Crystal, Space group, Case, Method, Remark, Result, experimental value
NaCrSe₂, C2/m, at a pressure of 1 GPa, DFT-PBEsol, not the ground state, net spin moment 0.00 μB per atom, "NaCrSe2 (R-3m) at ambient pressure: saturation moment per atom = 0.75 μB (single crystal, in a saturating field, 2 K, SQUID magnetometry)"
MnCo6Pt, P4/mmm, -, PET-OMat-S (machine-learned potential), -, V/N 11.7 Å3/atom, -
K2AgRuF6, Fm-3m, -, DFT-PBEsol, -, net spin moment 0.10 μB per atom, -
Li₈WO₆, R3̄, -, DFT-r2SCAN, doubtful, "near-Fermi-level density of states (DOS, window half-width ≈ 0.4 eV) 0.429 states/eV per atom", -
MoVS2Se2, P3m1, +1.2% biaxial strain in the (0001) plane, PBE+D3(BJ), -, (0001) out-of-plane strain -0.519 %, -
W2VCrN4, Pmm2, "+2% uniaxial strain along [100], other dimensions held", DFT-PBE, -, average nearest-neighbor distance ⟨d_NN⟩ 2.119 angstrom; shortest N–X distance (X in the first shell) 2.078 angstrom; first-shell N bond distance (max.) 2.164 angstrom, -
In₃GaO₆, R32, under biaxial strain of +0.75% in the (101̄0) plane, PET-OMat-S (machine-learned potential), -, V/N 12.5 Å3/atom, -
Ta4MoWCo2, P4/mmm, +2.25% biaxial strain in the (110) plane, WC, -, calculated band gap 0.00 eV, -